DFT results

With SevenNet-l3i5 (machine-learned potential), we obtain for CrTiC (R3m, no. 160) a V/N of 11.4 Å³ per atom. Calculations on In₂CuAuNi₂ (P6̄m2, no. 187) with DFT-r2SCAN yield an a-axis lattice constant of 4.445 Å, a lattice parameter c of 5.462 Å, a calculated density of 10.80 g/cm³ and a mean nearest-neighbour distance of 2.566 Å. Calculations on C₄H₁₀N₂O₄ (P2₁2₁2₁, no. 19) with EV93 yield a computed min. direct gap of 4.922 eV. Experimentally, it has an optical gap of 5.1 eV (single crystal, UV-vis absorbance and diffuse reflectance edge). Calculations on As2SSe2 (C2/m) (at 2 GPa) with DFT (LDA) yield a median ħω of optical transitions of 2.427 eV. With DFT-r2SCAN, we obtain for pyrochlore Pt₂Lu₂O₇ a calculated density of 10.96 g/cm³, a mean nearest-neighbour distance of 2.065 Å, an a-axis lattice constant of 10.11 Å and an average of the 6 shortest interatomic distances from the Pt site of 2.018 Å. With MGGAC, we obtain for C₈H₆Se₂ (P2₁/c, no. 14) (under 2 GPa) a computed energy band gap of 2.61 eV. With PET-OMAD-S (machine-learned potential), we obtain for RhVTi (P2/c, no. 13) (under biaxial strain of -1.5% in the (001) plane) an E_strained − E_unstrained of 5.175 meV/atom and a mean in-plane normal stress in the tension-positive convention of -3.908 GPa. Calculations on AgLi2IrH6 (P-3m1) with DFT-HSE06 yield a calculated density of 4.932 g/cm³, a mean nearest-neighbour distance of 1.794 Å, an a-axis lattice constant of 4.782 Å, a lattice parameter c of 5.441 Å and an average of the 6 shortest interatomic distances from the Ag site of 2.222 Å. With MACE-MPA-0 (machine-learned potential), we obtain for TiHf₃P₄ (P3m1, no. 156) a V/N of 17.3 Å³ per atom. Calculations on GaTa₈P₃ (P422, no. 89) with DFT-HSE06 yield a computed energy band gap of 0.00 eV. Calculations on sodium sulfate (Na₂SO₄) (Cmcm, no. 63) with HSE06@PBE yield a computed energy band gap of 7.00 eV. With DFT-PBEsol, we obtain for GaAlV₆ (P4̄m2, no. 115) an a-axis lattice constant of 4.771 Å, a lattice parameter c of 9.349 Å, a calculated density of 6.280 g/cm³, a mean nearest-neighbour distance of 2.398 Å, a shortest V–X distance (X in the first shell) of 2.292 Å and a longest V–neighbour distance in the first coordination sphere of 2.936 Å. Calculations on W₇Nb (P4/mmm, no. 123) with DFT-HSE06 yield a V/N of 16.0 Å³ per atom. Calculations on Zn₂Hg₂BeSe₅ (R3m, no. 160) with DFT-r2SCAN yield an electron band mass of 0.07 m_e. Calculations on AgCoBa₂N (P4/mmm, no. 123) with DFT-PBEsol yield a V/N of 22.8 Å³ per atom. With DFT-r2SCAN, we obtain for Pb2HgSeTe2 (Imm2) a V/N of 30.9 Å³ per atom.